Q: What does r2SCAN meta-GGA give for a neutral O vacancy (3-fold site) in InCu7O4 (space group C2/m) (24-atom cell) (remark: doubtful: the k-points may have missed a band edge, or a crossing of bands)?
A: The calculated maximum bandgap in the neighbourhood of the Fermi energy is 0.426 eV and the calculated E_LUMO − E_HOMO is 0.426 eV.

Q: What does DFT-LDA give for SnO2 (space group P3121)?
A: The cell volume per atom is 15.4 A^3/atom.
Measurements on SnO2 (P42/mnm) find a volume of 11.92 Å³/atom (diffraction).

Task: estimate the DFT (PBEsol) result for Pt substituting for Cu in L10 NiCu (space group P4/mmm) (1 in 16) (remark: doubtful: it includes the strain energy of another functional's geometry).
Answer: substitution energy -0.48 eV

Task: estimate the RPBE result for the (001) surface of alpha-cristobalite SiO2 (space group P41212) (5.3 Å film).
Answer: IP 7.96 eV
Experimentally, SiO2 (amorphous) has an ionisation energy of 9.4 eV.